Computed values

formula	space group	case	theory	remark	result	measured
Li$_4$OBr$_2$	I4/mmm, no. 139	+2% biaxial strain in the (110) plane, other dimensions held	HSE	-	average electron effective mass 0.42 m0	-
LiZn$_2$AlSe$_4$	I-4, no. 82	-	r²SCAN	-	computed band gap E$_g$ 2.6 eV	-
ScNb$_2$O$_6$	P-1, no. 2	-	optB88-vdW	doubtful: it includes the strain energy of another functional's geometry	enthalpy of formation -3.2 eV atom⁻¹	-
Cs$_2$CoSeSF	Cm, no. 8	+1% uniaxial strain along [11-20]	HSE	-	computed minimum direct energy gap 1.998 eV; E$_{strained}$ − E$_{unstrained}$ 0.548 meV/atom; uniaxial normal stress (compression negative) 0.755 GPa	-
CaAgSb	Pnma, no. 62	+1.5% biaxial strain in the (001) plane	ωB97X	-	onset of the high-absorption region (α ≥ 10/μm) 5.279 eV; R(589 nm) 20.45 %; refractive index at 589 nm 2.651; optical constant k at λ = 589 nm 0.000; refractive index at 193 nm 4.305; optical constant k at λ = 193 nm 1.692	-
TaRh	P4/nmm, no. 129	-	GGA-PBEsol	without LO-TO splitting	highest-frequency Γ mode without LO–TO splitting 200 cm⁻¹	-
PdSnBi	R-3m, no. 166	-	rVV10	-	DOS near E$_F$ (about ±0.2 eV) 0.540 states/eV per atom; shear modulus (VRH average) 7.27 GPa; polycrystalline Young's modulus (Hill) 21.09 GPa; C11 85.86 GPa; C12 63.82 GPa; C13 67.60 GPa	-
Mg$_8$SeTe$_7$	Fmm2, no. 42	-	DD-RSH-CAM	-	computed band gap E$_g$ 3.5 eV	-
ZrSiC2	R3m	-	SevenNet-0 (machine-learned potential)	-	shear modulus (VRH average) 50.52 GPa; polycrystalline Young's modulus (Hill) 138.8 GPa; C11 285.0 GPa; C12 137.4 GPa; C13 120.6 GPa; C33 320.0 GPa	-
AuCd$_2$InSe$_4$	I-42m, no. 121	-	HSE12s	-	computed minimum direct energy gap 0.710 eV	-
Al$_3$Sb$_2$Se	Immm, no. 71	-	GGA-PBEsol	-	bulk modulus 71 GPa	-
KH	Fm-3m, no. 225	-	WC	-	bulk modulus 15 GPa	bulk modulus = 15.6 GPa (powder, high-pressure X-ray diffraction)